C7H6N2O8 (space group C2) was studied in rVV10, where its V/N equals 10 A^3/atom. In the lab, C7H6N2O8 (C2) shows a volume of 10.34 Å³/atom (293 K, diffraction).
Within PET-OMat-S (machine-learned potential), Rh2Ag (space group P-3m1) is found to have a V/N of 15 A^3/atom.
CsMg2Zn2As3 (space group Pmmm) was studied in DFT-r2SCAN, where its V/N equals 25 A^3/atom.
CdSeO4 (cadmium selenate) (space group Cmcm) was studied in CHGNet 0.3.0 (machine-learned potential), where its V/N equals 15 A^3/atom.
Zn5In2S8 (space group I-4m2) was studied in DFT-HSE06, where its V/N equals 22 A^3/atom.
Ba2HfS4 (space group Pbam) was studied in DFT-r2SCAN, where its V/N equals 28 A^3/atom.
TaNbO5 (space group P4/nmm) was studied in DFT-PBEsol, where its V/N equals 14 A^3/atom.
HfSnS4 (space group P2/m) was studied in r2SCAN+rVV10, where its V/N equals 23 A^3/atom.
Ti5In4Ge (space group P4/mmm) was studied in MACE-MPA-0 (machine-learned potential), where its V/N equals 18 A^3/atom.
Within WC, ZrTiSi (space group I4/mmm) is found to have a V/N of 17 A^3/atom.
Within rVV10, C4OS5 (space group Pc) (at 2 GPa) is found to have a V/N of 16 A^3/atom. When C4OS5 (Pc) at ambient pressure is measured, the volume is 18.66 Å³/atom (294 K, diffraction).
Cs2MoI3Br3 (space group P-3m1) (+1% biaxial strain in the (0001) plane) was studied in PET-OMat-S (machine-learned potential), where its V/N equals 43 A^3/atom.
Within DFT-r2SCAN, CoPt6In (space group P4/mmm) (under biaxial strain of -0.5% in the (001) plane) (remark: not the ground state) is found to have a V/N of 15 A^3/atom.
Within DFT-PBEsol, Na2AgAsSeS3 (space group Cm) is found to have a V/N of 23 A^3/atom.
GeSi7 (space group Cm) (under biaxial strain of -0.8% in the (010) plane) was studied in MACE-MPA-0 (machine-learned potential), where its V/N equals 21 A^3/atom.
CrFeNi6 (space group P4/mmm) was studied in PET-OMat-S (machine-learned potential), where its V/N equals 11 A^3/atom.
CdO (cadmium oxide) (space group P63mc) was studied in PET-MAD-S 1.6 (machine-learned potential), where its V/N equals 16 A^3/atom. As measured, CdO (Fm-3m) has a volume of 12.94 Å³/atom (diffraction).
Within EAM (force field), Ti3Cu4 (space group I4/mmm) is found to have a V/N of 14 A^3/atom. As measured, it has a volume of 13.86 Å³/atom (diffraction).
Within PET-OMat-S (machine-learned potential), Ru4NiCu3Al8 (space group Amm2) (under biaxial strain of -0.5% in the (010) plane) is found to have a V/N of 13 A^3/atom.
Sc3RhGaAl2SnGe (space group Pm) was studied in DFT-PBEsol, where its V/N equals 18 A^3/atom.
Within DFT-r2SCAN, chalcopyrite cadmium silicon arsenide is found to have a V/N of 24 A^3/atom.
Within MACE-MPA-0+D3(BJ) (machine-learned potential), InGa3Tl4Se8 (space group P3m1) (under biaxial strain of -0.5% in the (0001) plane) is found to have a V/N of 28 A^3/atom.
TaW5Mo (space group Fmm2) (under biaxial strain of -4.5% in the (001) plane) was studied in DFT-HSE06, where its V/N equals 15 A^3/atom.
Within DFT-PBEsol, Ta5Ni (space group P4/mmm) is found to have a V/N of 16 A^3/atom.
L12 TiPt3 (space group Pm-3m) was studied in DFT (LDA), where its V/N equals 15 A^3/atom. Measurements on it find a volume of 14.80 Å³/atom (diffraction).
Within DFT-r2SCAN, IrIn2BiO8 (space group Cmmm) is found to have a V/N of 13 A^3/atom.
Cu7Ag (space group P-6m2) (under biaxial strain of +1.5% in the (10-10) plane) was studied in DFT-r2SCAN, where its V/N equals 12 A^3/atom.
Within PET-MAD-S 1.6 (machine-learned potential), Au6Cd (space group R-3) (at 5 gigapascals) is found to have a V/N of 17 A^3/atom.
Fe3Si (triiron silicide) (space group Fm-3m) was studied in DFT-PBEsol, where its V/N equals 11 A^3/atom. Experimentally, it has a volume of 11.34 Å³/atom (diffraction).
Al3BAs4 (space group R3m) was studied in DFT-r2SCAN, where its V/N equals 21 A^3/atom.
Within PET-OMat-S (machine-learned potential), TiNi2Ga (space group P4/mmm) (under biaxial strain of +1.6% in the (001) plane) is found to have a V/N of 13 A^3/atom. As measured, unstrained TiNi2Ga (Fm-3m) has a volume of 12.71 Å³/atom (diffraction).
Within DFT-r2SCAN, Cs2UO4 (cesium uranate) (space group Cmmm) is found to have a V/N of 27 A^3/atom.